First-principles data

Formula; Space group; System; expt.; Method; Remark; Result
trigonal Ba3OS2; P-3m1; neutral S self-interstitial (S_i), 24-atom supercell; -; DFT (PBEsol); -; "theoretical largest gap near EF 1.952 eV; theoretical occupied-unoccupied gap 1.952 eV"
MgSc6HfO12; C2; neutral O vacancy (site 1 of 6), 40-atom cell; -; r2SCAN meta-GGA; -; "theoretical largest gap near EF 2.944 eV; theoretical occupied-unoccupied gap 1.429 eV"
ZrBrCl; -; Se-for-Cl substitution (Se_Cl) in a sheet, 8.33% Se substitution; -; HSE06 hybrid DFT; doubtful: the step to a band edge, which was taken from another method's bands, may not hold here; "theoretical largest gap near EF 0.948 eV; theoretical occupied-unoccupied gap 0.948 eV"
rhombohedral Y6MoO12; R-3; La-for-Y substitution (La_Y), 5.56% La substitution; -; MGGAC; doubtful: the cell may not be fully relaxed; "theoretical largest gap near EF 2.806 eV; theoretical occupied-unoccupied gap 2.806 eV"
hexagonal rubidium hexafluorogermanate; P6_3mc; neutral Rb self-interstitial (Rb_i), 36-atom supercell; -; HSE06 hybrid DFT; doubtful: the moment doesn't fit the electron count, so bands are partly filled on this k-mesh; "theoretical largest gap near EF 6.704 eV; theoretical occupied-unoccupied gap 0.000 eV; net μ_spin per cell 0.500 μ_B; largest on-site spin moment 0.269 μ_B"
triclinic MgCd2ZnO4; P1; neutral Mg vacancy defect (Vac_Mg), 32-atom supercell; -; HSE06 hybrid DFT; doubtful; theoretical largest gap near EF 0.940 eV
monoclinic K2Cr2O7 (potassium dichromate(VI)); C2/c; S-for-Cr substitution (S_Cr), substitution level 1/8; -; TASK; -; "theoretical largest gap near EF 3.041 eV; theoretical occupied-unoccupied gap 3.041 eV"
RaMg2S3; Immm; Cl substituting for S (6-fold site), 1 in 27; -; HSE06 hybrid DFT; -; "theoretical largest gap near EF 3.030 eV; theoretical occupied-unoccupied gap 0.000 eV"
rhombohedral ScGa3Al2N6; R3; C-for-N substitution (C_N) (site 2 of 4), substitution level 1/24; -; DFT (PBEsol); -; "theoretical largest gap near EF 2.327 eV; theoretical occupied-unoccupied gap 0.068 eV"
orthorhombic AgAlSSe; I2_12_12_1; -; -; GW (G0W0@r2SCAN); -; "theoretical largest gap near EF 2.577 eV; theoretical occupied-unoccupied gap 2.577 eV"
orthorhombic AgCNS; -; Bi-for-S substitution (Bi_S), substitution level 1/8; AgCNS (C2/c): band gap 3.4 eV (powder, nanostructure, diffuse reflectance); DFT-LDA; -; "theoretical largest gap near EF 1.248 eV; theoretical occupied-unoccupied gap 0.000 eV"
tetragonal CsAgO; I4/mmm; -; -; DFT (PBEsol); -; "theoretical largest gap near EF 1.427 eV; theoretical occupied-unoccupied gap 1.427 eV"